First-principles data

We ran rev-vdW-DF2 on Sn6S3SeTe2 in C2/m and found that its enthalpy of formation is -0.46 eV atom⁻¹.
We ran MACE-MPA-0 (machine-learned potential) on NbZrPb2O6 in P4mm and found that its enthalpy of formation is -2.34 eV atom⁻¹.
When ordered TiSSe0.5Te0.5 in P3m1 is calculated with DFT-PBE (remark: doubtful: it includes the strain energy of another functional's geometry), the enthalpy of formation is -0.99 eV atom⁻¹.
When NiSrO2 in Pnma is calculated with DFT-PBEsol, the enthalpy of formation is -1.73 eV atom⁻¹.
When Ti5W3C4 in R3m is calculated with PET-MAD-S 1.6 (machine-learned potential), the enthalpy of formation is -0.52 eV atom⁻¹.
When Mg3Zn5S8 in Pm is calculated with MACE-MPA-0 (machine-learned potential), the enthalpy of formation is -1.04 eV atom⁻¹.
We ran DFT-PBEsol on ordered Sn0.25Si0.75 in R3 (remark: doubtful: it includes the strain energy of another functional's geometry) and found that its enthalpy of formation is 0.10 eV atom⁻¹.
When cubic strontium titanium trioxide in Pm-3m (optimization started from an orthorhombic Pmmm cell) is calculated with DFT (LDA), the enthalpy of formation is -3.60 eV atom⁻¹. As measured, SrTiO3 (Pm-3m) has a formation enthalpy of -1671 kJ/mol (298 K, Kubaschewski's thermochemical tables).
When Zn6S4SeTe in P3m1 is calculated with PET-MAD-S 1.6 (machine-learned potential), the enthalpy of formation is -0.88 eV atom⁻¹.
When ordered Ge0.25Si0.75O2 in P3m1 is calculated with DFT-PBE (remark: doubtful: it includes the strain energy of another functional's geometry), the enthalpy of formation is -2.44 eV atom⁻¹.
When Ni2PtCo in C2/m is calculated with MACE-MPA-0 (machine-learned potential), the enthalpy of formation is -0.03 eV atom⁻¹.
When InLiCs2Cl6 in P4/mmm is calculated with DFT-PBE (remark: doubtful: it includes the strain energy of another functional's geometry), the enthalpy of formation is -1.64 eV atom⁻¹.
When Sn2RbSb3O12 in R-3 is calculated with DFT (LDA) (remark: doubtful: it includes the strain energy of another functional's geometry), the enthalpy of formation is -1.56 eV atom⁻¹.
We ran DFT (LDA) on AlGaScN3 in P3m1 and found that its enthalpy of formation is -1.38 eV atom⁻¹.
When AlB7N8 in Fmm2 is calculated with r²SCAN+D3(BJ), the enthalpy of formation is -1.21 eV atom⁻¹.
We ran PET-OMat-S (machine-learned potential) on Fe2Co3Ni3 in P4mm and found that its enthalpy of formation is -0.04 eV atom⁻¹.
We ran DFT-PBEsol on In2AlNSb2 in Imm2 and found that its enthalpy of formation is -0.05 eV atom⁻¹.
We ran DFT-PBE on NbTaN in P4/nmm and found that its enthalpy of formation is -0.70 eV atom⁻¹.
When ordered Hf0.5Zr0.5Si2 in F222 is calculated with DFT-PBE, the enthalpy of formation is -0.54 eV atom⁻¹.
We ran DFT-PBE on GaScO3 in R-3 and found that its enthalpy of formation is -2.64 eV atom⁻¹.
We ran LAK on IrPt in R-3m and found that its enthalpy of formation is 0.10 eV atom⁻¹.
When SbO2Br in P4/mmm is calculated with DFT-PBEsol (remark: doubtful: it includes the strain energy of another functional's geometry), the enthalpy of formation is -0.81 eV atom⁻¹.
When Si2CGe in P3m1 is calculated with DFT-PBEsol, the enthalpy of formation is 0.36 eV atom⁻¹.
When Pb2HfTiO6 in P4/mmm is calculated with DFT (LDA) (remark: doubtful: it includes the strain energy of another functional's geometry), the enthalpy of formation is -2.66 eV atom⁻¹.